Calculated properties

## stannite Cu2CdSnS4
DFT-PBEsol results
cell volume per atom: 20.8 Å³ per atom

## Cd2SnZnO4 [P2/m], at 16 GPa
DFT-PBEsol results
cell volume per atom: 11.9 Å³ per atom

## LiCd2GaSe3S [Cm, #8], Cm order with 67% unlike pairs
PET-OMat-S+D3(BJ) (machine-learned potential) results
cell volume per atom: 24.8 Å³ per atom

## ZrSi4C5 [P3m1, #156]
DFT-r2SCAN results
cell volume per atom: 11.5 Å³ per atom

## RaSrSTe [P21/m], Pm order with 50% unlike pairs
DFT-r2SCAN results
cell volume per atom: 36.8 Å³ per atom

## Ag2Zn3Al3 [R32, #155]
vdW-DF-cx results
cell volume per atom: 15.8 Å³ per atom

## Hf2TaWC4 [C2/m]
SevenNet-0 (machine-learned potential) results
cell volume per atom: 11.6 Å³ per atom

## Pt5SSe8Te [P3m1, #156], +2% biaxial strain in the (0001) plane
rev-vdW-DF2 results
cell volume per atom: 20.9 Å³ per atom

## Ta4FeZn [P4/mmm, #123]
MACE-MPA-0 (machine-learned potential) results
cell volume per atom: 16.3 Å³ per atom

## Yb2AgAuIn4 [Amm2, #38], -1.5% uniaxial strain along [010]
DFT-PBEsol results
cell volume per atom: 22.7 Å³ per atom

## CH7N7O4 [Pc, #7], +1.5% biaxial strain in the (001) plane
HSE06+D3 results
cell volume per atom: 9.2 Å³ per atom
experiment: unstrained CH7N7O4 (Pc): volume = 9.59 Å³/atom (293 K, diffraction)

## Hf3NbC2Si2 [P3m1, #156]
PET-OMat-S (machine-learned potential) results
cell volume per atom: 15.2 Å³ per atom

## C8H6F4 [P-1]
r2SCAN+D4 results
cell volume per atom: 9.3 Å³ per atom

## MnMoS4Cl [P4/nmm]
r2SCAN+rVV10 results
cell volume per atom: 24.8 Å³ per atom

## Mg3Y3Hg3TlIn2 [Imm2, #44]
MACE-MPA-0 (machine-learned potential) results
cell volume per atom: 24.0 Å³ per atom

## CO2 [Pbcn, #60]
rVV10 results
cell volume per atom: 13.9 Å³ per atom
experiment: CO2 (Pa-3): volume = 14.82 Å³/atom (150 K, diffraction)

## TiAl2 [Pmmn], +0.75% biaxial strain in the (001) plane
PET-OMAD-S (machine-learned potential) results
cell volume per atom: 16.4 Å³ per atom
experiment: unstrained TiAl2 (Cmmm): volume = 16.09 Å³/atom (diffraction)

## ZnGa2Se4 [Fd-3m]
PET-OMat-S (machine-learned potential) results
cell volume per atom: 22.7 Å³ per atom

## TiIrCuIn [F-43m, #216], -0.8% biaxial strain in the (111) plane
MACE-MPA-0 (machine-learned potential) results
cell volume per atom: 15.7 Å³ per atom

## Y4Zn3Ga [R-3m, #166], at 2 GPa
DFT-r2SCAN results
cell volume per atom: 22.0 Å³ per atom

## Ti2Nb3Cu5 [P4/mmm, #123]
vdW-DF3-opt1 results
cell volume per atom: 14.2 Å³ per atom

## Al2TeSe [P-6m2, #187]
rev-vdW-DF2 results
cell volume per atom: 28.1 Å³ per atom

## BaZnCd6 [P4/mmm, #123]
HISS+SOC results
cell volume per atom: 26.1 Å³ per atom

## C14 TiCr2, -3% biaxial strain in the (0001) plane
DFT-PBEsol results
cell volume per atom: 12.6 Å³ per atom
experiment: unstrained TiCr2 (P63/mmc): volume = 14.05 Å³/atom (diffraction)

## Ti2PtNiSi2 [R3m, #160], +2.4% uniaxial strain along [11-20]
SCAN+rVV10 results
cell volume per atom: 15.5 Å³ per atom

## LaIr2SnSi [I4mm, #107]
rMS-RPBEl results
cell volume per atom: 19.6 Å³ per atom

## Y3ZnGa2 [P4/mmm, #123]
PET-MAD-S 1.6 (machine-learned potential) results
cell volume per atom: 22.7 Å³ per atom

## Ni3Ag [Pmm2, #25]
DFT-PBEsol results
cell volume per atom: 12.0 Å³ per atom

## Ti3HfCN3 [P4/mmm, #123]
DFT-PBEsol results
cell volume per atom: 10.1 Å³ per atom

## Y3Zn2Ga [P-3m1], +1.6% biaxial strain in the (0001) plane
DFT-r2SCAN results
cell volume per atom: 23.3 Å³ per atom

## SrRuCuZn [R3m, #160]
PET-OMat-S (machine-learned potential) results
cell volume per atom: 21.4 Å³ per atom

## CsRb3Rh2Sb4 [Amm2]
DFT-PBEsol results
cell volume per atom: 34.3 Å³ per atom